Computed values

crystal	symmetry	case	experiment	theory	remark	result
β-AgGaO₂	-	-	-	HSE06	-	largest O–ligand distance in the first coordination shell 1.850 Å
intermetallic PdAuAgSn₂	P3m1	-	-	SCAN+rVV10	-	formation energy per atom -0.13 eV atom⁻¹
sodium scandium oxide NaScO₂	R3̄m	-	-	PBEsol	-	formation energy per atom -2.68 eV atom⁻¹
Hf₃Si₄C₇	R3m	-	-	r2SCAN	-	formation energy per atom -0.21 eV atom⁻¹
tin zirconium oxide SnZrO₃	P4mm	-	-	PBEsol	-	calculated band gap E_g 1.24 eV
Sb₂Ga₂PAs₃	F4̄3m	-	-	HSE06	-	calculated band gap E_g 0.00 eV
intermetallic Ni₃AgCu₂Al₂	R3m	-	-	r2SCAN	-	density ρ 7.862 g/cm3; mean NN distance 2.430 Å; unit-cell parameter a 4.088 Å; length of lattice vector c 20.36 Å; ⟨d_NN⟩ (Al site, 14-fold coordination) 2.685 Å
magnesium scandium telluride MgSc₂Te₄	Ama2	-	-	PBEsol	without LO-TO splitting	highest-frequency Γ mode without LO–TO splitting 266 1/cm
W₂Mo₂SSe₇	P3m1	+1.5% biaxial strain in the (0001) plane	-	r2SCAN+rVV10	-	atomic volume 20.9 Å³/atom
intermetallic Mn₂Co₄AlSn	R3̄m	-	-	PBEsol	-	bulk modulus 203 GPa
intermetallic V₅Nb₃	P4/mmm	-	-	PBEsol	-	atomic volume 14.7 Å³/atom
nickel aluminum gallium silicide Ni₆AlGaSi₄	P6/mmm	-	-	PET-OMat-S (machine-learned potential)	-	atomic volume 13.2 Å³/atom
intermetallic CdPt₂Al	P4/mmm	-	-	r2SCAN	-	electronic DOS in a window of about ±0.2 eV centered on the Fermi energy 0.282 states/eV per atom; average Fermi velocity 8.344 10⁵ m/s; Hill-averaged shear modulus G_H 52.02 GPa; Hill-averaged Young's modulus 141.8 GPa; C11 247.9 GPa; C12 122.9 GPa
B2 PtAl	Pm3̄m	-	-	PET-OMat-S (machine-learned potential)	without LO-TO splitting	highest-frequency Γ mode without LO–TO splitting 209 1/cm
alpha-CW₂	P3̄m1	-	CW2 (P-31m): Poisson's ratio 0.286 (polycrystal); CW2 (phase not stated): Debye temperature 330 K	SevenNet-0 (machine-learned potential)	-	C44 81.99 GPa; Poisson's ratio (Voigt–Reuss–Hill average) 0.414; polycrystalline longitudinal sound velocity 4.809 km/s; transverse sound velocity v_t of the polycrystalline aggregate 1.845 km/s; Θ_D (elastic) 266.8 K
Ti2PtAl3	P63/mmc	+2% biaxial strain in the (0001) plane	-	EAM (force field)	-	atomic volume 16.8 Å³/atom